DFT results

w-BN [P63mc], neutral H interstitial, 36-atom cell
functional: HSE06
theoretical max. energy gap near E_F: 3.088 eV
theoretical occupied-unoccupied gap: 2.634 eV
M_tot per cell: 1 μ_B
largest atomic spin magnetic moment: 0.359 μ_B
experimental value: undoped BN (P63/mmc): optical gap = 5.96 eV (deep-UV photoluminescence)

Fe-Pt-Pd compound Fe2PtPd [I4/mmm, no. 139], (100) surface plane, 5.7 Å thick layer
functional: GGA-PBEsol
workfunction: 4.91 eV

ZnCd3S3Se [Cm]
functional: optB88-vdW
V/N: 25.6 Å^3/atom

CdHgSSe [R3m, no. 160], (11-20) surface plane, 4.2 Å thick layer
functional: GGA-PBE
EA: 4.10 eV

In2Al3As4Sb [Cm, no. 8]
functional: GGA-PBE
polycrystalline longitudinal elastic wave velocity v_l: 4.665 km s⁻¹
transverse elastic wave velocity in the polycrystal: 2.661 km s⁻¹
elastic Debye temperature θ_D: 292.6 K

indium phosphide InP, (110) surface plane, 12.6 Å thick layer
functional: PET-OMAD-S (machine-learned potential)
γ_surf: 0.69 J m⁻²
experimental value: surface energy = 0.86 J/m² ((110) face, fracture surface energy)

defect chalcopyrite HgGa2Se4 [I-4, no. 82]
functional: GGA-PBE
a: 5.883 Å
c: 11.03 Å
experimental value: a = 5.71 Å

TiVO4 [Cmmm], Al substituting for Ti, 1 in 4
functional: GGA-PBE
a: 6.434 Å
b-axis lattice constant: 6.546 Å
c: 2.890 Å
⟨d⟩ from the doped site to its 6 NNs: 1.920 Å
volume change per atom: -2.275 %

ordered GaP0.8As0.2 [Cm, no. 8]
functional: GGA-PBE
theoretical VBM–CBM gap: 1.08 eV
experimental value: GaP0.8As0.2 (alloy, F-43m): band gap = 2.2 eV (300 K)

scandium tantalum oxide ScTaO4 [Cmc21, no. 36]
functional: revPBE
theoretical VBM–CBM gap: 3.44 eV

Au [Im-3m, no. 229], (110) surface plane, 9.2 Å thick layer
functional: WC
remark: doubtful: it includes the strain energy of another functional's geometry
γ_surf: 1.00 J m⁻²
experimental value: Au (Fm-3m): mean surface energy = 1.4 J/m² (solid-vapor)

defect chalcopyrite HgGa2S4 [I-4], Zn substituting for Hg, 1 in 5
functional: PBE0@PBE
theoretical max. energy gap near E_F: 3.308 eV
theoretical occupied-unoccupied gap: 3.308 eV
experimental value: undoped HgGa2S4 (I-4): band gap = 2.84 eV

Mg4InSb [R-3m], Ga substituting for Sb, 1 in 4
functional: rSCAN
N(E) within ~0.4 eV of E_F: 0.206 states/eV per atom

indium aluminum gallium selenide In3Al2GaSe6 [Cm, no. 8]
functional: LDA
remark: doubtful
effective mass of electrons: 0.26 m0

magnesium hafnium zirconium oxide Mg4HfZrO8 [C2/m, no. 12], neutral Hf on the Mg site (6-fold site), 28-atom supercell
functional: vdW-DF2
remark: doubtful: the moment doesn't fit the electron count, so bands are partly filled on this k-mesh
theoretical max. energy gap near E_F: 3.434 eV
theoretical occupied-unoccupied gap: 0.000 eV

CdSbSe3 [C2/m, no. 12], sheet, 1L nanosheet
functional: PBE+D3(BJ)
VBM depth below vacuum: 5.71 eV